Simulation summary

Li2Mo2O5(SeO3)2 in Pmn21, orthorhombic was studied in HSE06+D3, where its calculated band-gap energy equals 3.79 eV. Within r2SCAN+D3, α-MnMoO4 in C2/m, monoclinic (remark: D3 may have made this false) is found to have a calculated band-gap energy of 1.84 eV. As measured, TiO2 (I41/amd) has a band gap of 3.2 eV (anatase). Within B3LYP, anatase TiO2 in I41/amd is found to have a calculated band-gap energy of 3.93 eV. Within MS2, K2Ca(CO3)2 in R-3m is found to have a calculated band-gap energy of 4.86 eV. Measurements on NaNbO3 (Pbcm) find a band gap of 3.4 eV (approximate typical value). antiferroelectric orthorhombic NaNbO3 in Pbcm, orthorhombic (structure from r2SCAN relaxation) was studied in hybrid DFT (HSE06), where its calculated band-gap energy equals 3.87 eV. In the lab, Na2ZnSn2S6 (Fdd2) shows a band gap of 2.71 eV (orthorhombic). Na2ZnSn2S6 in Fdd2, orthorhombic (structure relaxed with r2SCAN+rVV10) was studied in HSE06 with spin-orbit coupling, where its calculated band-gap energy equals 2.82 eV. In experiments on Cs3Bi2I6Cl3 (P-3m1), the optical gap is 2.07 eV. Within rVV10, Cs3Bi2I6Cl3 in P-3m1 is found to have a calculated band-gap energy of 1.73 eV. Experiment gives CsCuZrS3 (Cmcm) a band gap of 1.42 eV (diffuse reflectance). CsCuZrS3 in Cmcm, orthorhombic was studied in PBE+D3, where its calculated band-gap energy equals 0.61 eV. Experimentally, Cu2ZnGeSe4 (I-4) has a band gap of 1.38 eV (powder, diffuse reflectance). Cu2ZnGeSe4 in I-4 (on the r2SCAN structure) was studied in hybrid DFT (HSE06), where its calculated band-gap energy equals 1.05 eV. When NdFeO3 (Pnma) is measured, the optical gap is 2.06 eV (orthorhombic). NdFeO3 in Pnma was studied in HSEsol (remark: 4f levels left out), where its calculated band-gap energy equals 3.52 eV. Within MS2, Rb2AgVS4 in Fddd, orthorhombic is found to have a calculated band-gap energy of 1.66 eV. beta-NaFeO2 was studied in hybrid DFT (HSE06), where its calculated band-gap energy equals 4.65 eV. Measurements on La3LuSe6 (Pnnm) find a band gap of 1.26 eV (powder, diffuse reflectance). La3LuSe6 in Pnnm, orthorhombic (structure relaxed with r2SCAN+rVV10) was studied in G₀W₀@HSE06, where its calculated band-gap energy equals 1.40 eV. When CsErZnSe3 (Cmcm) is measured, the optical gap is 2.56 eV (for the face normal to the 10.9 Å axis, at an unstated temperature, by optical absorption, on a single crystal). CsErZnSe3 in Cmcm, orthorhombic was studied in r2SCAN+D3 (remark: 4f levels left out), where its calculated band-gap energy equals 2.61 eV. double perovskite Ba2YbTaO6 was studied in r2SCAN+rVV10, where its calculated band-gap energy equals 0.90 eV. In experiments on SrSe (Fm-3m), the band gap is 3.81 eV (NaCl structure, 2 K, indirect, X-Gamma). Within DD-r2SCANH with spin-orbit coupling, rock-salt SrSe in Fm-3m (on the r2SCAN+rVV10 structure) is found to have a calculated band-gap energy of 3.66 eV. In the lab, CsCdAuS2 (orthorhombic) shows a band gap of 3.06 eV. CsCdAuS2 in Cmme (on the r2SCAN+rVV10 structure) was studied in PBE0, where its calculated band-gap energy equals 3.75 eV. Experiment gives Dy4GaSbS9 (Aea2) a band gap of 2.58 eV (orthorhombic). Dy4GaSbS9 in Aea2, orthorhombic (structure from r2SCAN relaxation) was studied in hybrid DFT (HSE06) (remark: 4f levels left out), where its calculated band-gap energy equals 3.14 eV. In experiments on RbI (Fm-3m), the band gap is 6.1 eV (rocksalt). Within mTASK, rock-salt RbI in Fm-3m, cubic (structure relaxed with r2SCAN+rVV10) is found to have a calculated band-gap energy of 8.03 eV. NaInTe2 in I4/mcm, tetragonal (structure relaxed with r2SCAN+rVV10) was studied in G₀W₀@PBE, where its calculated band-gap energy equals 1.48 eV. argyrodite-type Ag7AsS6 was studied in B3LYP, where its calculated band-gap energy equals 1.83 eV. Pr2Te4O11 in C2/c, monoclinic was studied in HSEsol (remark: 4f levels left out), where its calculated band-gap energy equals 4.66 eV. When Sn3N4 (Fd-3m) is measured, the band gap is 1.6 eV (γ, spinel, direct, approximate). spinel Sn3N4 (structure from r2SCAN relaxation) was studied in DD-RSH-CAM with spin-orbit coupling, where its calculated band-gap energy equals 1.66 eV. Experimentally, Y3Al5O12 (Ia-3d) has a band gap of 6.6 eV (garnet). YAG (Y3Al5O12) in Ia-3d, cubic (structure from r2SCAN relaxation) was studied in PBE0, where its calculated band-gap energy equals 7.01 eV. monazite-type SrSeO4 (structure from r2SCAN relaxation) was studied in GLLB-SC, where its calculated band-gap energy equals 7.06 eV. Within G₀W₀@r2SCAN, wurtzite-derived ZnSiN2 (structure from r2SCAN relaxation) is found to have a calculated band-gap energy of 5.23 eV. Within HSEsol, Eu2W3O12 in C2/c is found to have a calculated band-gap energy of 3.43 eV. In the lab, TlSbS2 (P-1) shows a band gap of 1.42 eV (thermal gap, conductivity vs temperature). weissbergite (TlSbS2) in P-1, triclinic (structure relaxed with r2SCAN+rVV10) was studied in B3LYP (remark: it relaxed far from the starting structure), where its calculated band-gap energy equals 2.35 eV. Experiment gives InGaO3 (β-Ga2O3 type, C2/m) a band gap of 3.3 eV (approximate). hexagonal InGaO3 in P63/mmc, hexagonal was studied in HSEsol, where its calculated band-gap energy equals 3.40 eV. In the lab, Zn2Mo3O8 (P63mc) shows a band gap of 1.75 eV (polar hexagonal A2Mo3O8 (kamiokite type), single crystal, optical transmittance). Zn2Mo3O8 in P63mc (on the r2SCAN+U structure) was studied in HLE17, where its calculated band-gap energy equals 1.81 eV. Within r2SCAN0, Na2Zn3(SeO3)4 in C2/c, monoclinic is found to have a calculated band-gap energy of 6.29 eV. Experimentally, Y3Ga5O12 (Ia-3d) has an optical gap of 5.93 eV (8 K, host exciton peak). Within RPBE, Y3Ga5O12 in Ia-3d, cubic is found to have a calculated band-gap energy of 3.31 eV.